Simulation summary

- GeH3Cl (space group Cmc21), at 1 GPa: r2SCAN+D3(BJ)-ATM (remark: doubtful) reciprocal of the direction-averaged inverse hole effective mass 1.227 m_e
- AgHgSI (space group Pmma), +2.4% biaxial strain in the (001) plane: PBEsol (remark: doubtful: it relaxed to a cell whose proportions differ from the given one's by over 8%) reciprocal of the direction-averaged inverse hole effective mass 1.040 m_e, E(ε) − E(0) 2.991 meV atom⁻¹, average in-plane normal stress (+ tensile, − compressive) 0.659 GPa
- Na3ScCl6 (space group R3), on the lattice of Na3LuCl6: PBEsol+SOC (remark: doubtful) reciprocal of the direction-averaged inverse hole effective mass 5.288 m_e
- WS2 (space group P-6m2): rev-vdW-DF2 reciprocal of the direction-averaged inverse hole effective mass 0.759 m_e; vs experiment: WS2 (single layer, P63/mmc): hole mass = 0.4 m_e (monolayer, film, 110 K, ARPES)
- monoclinic Al2SSe3Tl2 (space group #6): PBEsol reciprocal of the direction-averaged inverse hole effective mass 0.864 m_e, median of the energy distribution of optical transitions 4.714 eV
- SrAsP (space group Pna21): mBEEF reciprocal of the direction-averaged inverse hole effective mass 1.489 m_e
- rhombohedral Au3CsRb2Sb2 (space group #166): r²SCAN reciprocal of the direction-averaged inverse hole effective mass 0.469 m_e, median of the energy distribution of optical transitions 3.273 eV
- rhombohedral ordered Hg0.4Zn0.6S (space group #160): mBEEF reciprocal of the direction-averaged inverse hole effective mass 0.420 m_e
- monoclinic I3InMn (space group #12): r2SCAN+rVV10 reciprocal of the direction-averaged inverse hole effective mass 0.592 m_e, largest local magnetic moment (spin contribution) 4.420 Bohr magnetons
- rhombohedral C3I3N3 (space group #167): LDA (remark: doubtful) reciprocal of the direction-averaged inverse hole effective mass 1.436 m_e
- Li2CdSiS2Se2 (space group Cc), -1.5% biaxial strain in the (001) plane: PBEsol reciprocal of the direction-averaged inverse hole effective mass 0.866 m_e, E(ε) − E(0) 2.588 meV atom⁻¹, average in-plane normal stress (+ tensile, − compressive) -1.211 GPa
- orthorhombic AlBN2 (space group #25), at 4 GPa: rev-vdW-DF2 reciprocal of the direction-averaged inverse hole effective mass 1.204 m_e
- trigonal Hf2S6Se4Sn3 (space group #156), at 3 GPa: r2SCAN+rVV10 reciprocal of the direction-averaged inverse hole effective mass 0.340 m_e
- TiRuAl2 (space group F-43m), +2.25% biaxial strain in the (111) plane: LDA (remark: doubtful: the gap is so narrow that the bands may be inverted) reciprocal of the direction-averaged inverse hole effective mass 0.676 m_e
- CdSe (space group R-3m): vdW-DF-cx reciprocal of the direction-averaged inverse hole effective mass 0.328 m_e; vs experiment: CdSe (P63mc): hole mass = 0.6 m_e (density-of-states)
- monoclinic C4HN5 (space group #14), +0.5% uniaxial strain along [100]: r2SCAN+D3(BJ) reciprocal of the direction-averaged inverse hole effective mass 5.504 m_e
- trigonal Hf3S2Se6Ti (space group #156): r2SCAN+D3(BJ) reciprocal of the direction-averaged inverse hole effective mass 0.283 m_e
- MgCl2, sheet, -0.5% biaxial strain in its plane: PBEsol reciprocal of the direction-averaged inverse hole effective mass 0.903 m_e, E(ε) − E(0) 0.322 meV atom⁻¹, mean normal membrane stress (tension positive) -0.257 N/m
- BaRhO6Br (space group P312): LDA reciprocal of the direction-averaged inverse hole effective mass 1.814 m_e
- monoclinic C7H4NiO2S7 (space group #15), at 1 GPa: rVV10 (remark: doubtful) reciprocal of the direction-averaged inverse hole effective mass 5.280 m_e
- rhombohedral LaO6Sr2Ta (space group #148), on the lattice of Ca2LaTaO6: r²SCAN (remark: doubtful) reciprocal of the direction-averaged inverse hole effective mass 2.459 m_e
- trigonal Al2Mg2Te5 (space group #164): rev-vdW-DF2 reciprocal of the direction-averaged inverse hole effective mass 0.763 m_e
- cubic PbS3Zr (space group #221): PBEsol (remark: doubtful) reciprocal of the direction-averaged inverse hole effective mass 0.756 m_e
- elpasolite cesium sodium indium chloride: mTASK (remark: doubtful) reciprocal of the direction-averaged inverse hole effective mass 1.978 m_e